DFT results

compound, symmetry, case, expt., functional, remark, result
NbGe, F-43m, -, -, r2SCAN meta-GGA, without LO-TO splitting, top zone-centre optical mode 259 cm⁻¹
Ge2Ga2S5, P-3m1, -, -, DFT-LDA, -, cell volume per atom 18.2 Å³/atom
hexagonal close-packed K, -, -, "K (Im-3m): volume 72.23 Å³/atom (78 K, diffraction)", DFT (PBEsol), doubtful, cell volume per atom 71.0 Å³/atom
MnP-type FeAs, Pnma, -, "a = 5.439, b = 3.373, c = 6.028 Å (diffraction, on the paper's own axes), density 7.83 g/cm³", DFT (PBE), -, length of lattice vector a 5.468 Å; unit-cell edge length b 3.275 Å; unit cell dimension c 6.045 Å; density 8.024 g cm⁻³; nearest-neighbor distance averaged over all atoms 2.336 Å; shortest Fe–neighbor distance in the first coordination shell 2.336 Å
GaAs, P63/mmc, -, "GaAs (F-43m): bulk modulus 75.4 GPa (single crystal, 298 K, from single-crystal elastic constants)", DFT (PBE), -, bulk modulus 69 GPa
ordered Al0.5In1.5O3, R3, +1.6% biaxial strain in the (0001) plane, -, HSE03, -, calculated bandgap energy 2.70 eV
CrFe4, C2/m, "+3.6% uniaxial strain along [001], other dimensions held", -, DFT (PBEsol), doubtful, net magnetic moment μ 1.65 μB/atom
Hf2SnGeO8, C2/m, -, -, DFT (PBEsol), -, electron effective mass 0.36 m_e
CoAgCu6, P4/mmm, -3% biaxial strain in the (001) plane, -, DFT (PBE), -, cell volume per atom 12.3 Å³/atom
ordered GaP0.875As0.125, R3, -, -, rSCAN, -, calculated direct band gap 0.420 eV
Rb2S3, Cmc21, on the lattice of K2S3, -, DFT (PBE), doubtful, directionally averaged hole effective mass (harmonic mean) 2.263 m_e
Th3Cd5, Cmcm, -, -, r2SCAN meta-GGA, -, cell volume per atom 27.0 Å³/atom